formula & space group & system & expt. & functional & remark & result \\
\hline
B27 titanium monosilicide & - & - & - & r2SCAN & - & N(E) within ~0.2 eV of E$_F$ 0.280 states/eV per atom \\
trigonal CdBrI & P3m1, #156 & two-dimensional structure, 4-layer slab & - & r2SCAN+rVV10 & doubtful & CBM depth below vacuum 4.7 eV \\
hexagonal gallium nitride(10$\bar{1}$0) surface & - & 5.6 Å thick layer & electron affinity = 4.06 eV ((10-10) face, scanning tunnelling spectroscopy in vacuum) & revPBE+D3(BJ) & - & CBM depth below vacuum 3.7 eV \\
LiH & Fm-3m & (110) surface, 7.0 Å film & - & rSCAN & - & IP 4.4 eV \\
orthorhombic zinc silicon nitride & Pna2$_1$, #33 & - & - & HSE06@PBE & - & calculated min. direct gap 4.943 eV \\
orthorhombic CoNiSi & Pnma, #62 & - & - & PBEsol & - & E$_f$ -0.6 eV atom⁻¹ \\
PbSi5 & C2/m & (110) surface, 11.6 Å film & - & PET-OMat-S (machine-learned potential) & - & surface energy per unit area 1.0 J/m2 \\
GaAlAs2 & P3m1 & Hg substituting for Al, under -0.8% of biaxial strain in the (0001) plane, 1 in 9 & - & WC & doubtful: it includes the strain energy of another functional's geometry & substitution energy 1.4 eV \\
monoclinic Ga$_4$AsSb$_3$(0 1 0) surface & Cm, #8 & 8.5 Å thick layer & - & r2SCAN & - & IP 4.8 eV \\
monoclinic potassium chromium trifluoride & C2/m, #12 & - & a = 5.807, b = 5.814, c = 8.587 Å (monoclinic perovskite (I112/m), 10 K, I112/m setting, neutron powder diffraction, on the paper's own axes) & PBE & - & b-axis length 8.811 Å; unit-cell edge length c 5.890 Å; volumetric mass density 3.227 g/cm3; avg. NN distance r$_{NN}$ 2.151 Å; conventional-cell β 132.4 deg; average distance from Cr to its 4 nearest neighbors 2.001 Å \\
trigonal SnSiGe$_2$(11$\bar{2}$0) surface & P3m1, #156 & 8.2 Å slab, dangling bonds saturated with H & - & LDA & - & surface energy referenced to the bulk and molecular H$_2$ 0.247 J/m2 \\
orthorhombic Ti$_2$CN(0 1 0) surface & Pmmn, #59 & 6.4 Å thick layer & - & PBE & - & work function 3.4 eV \\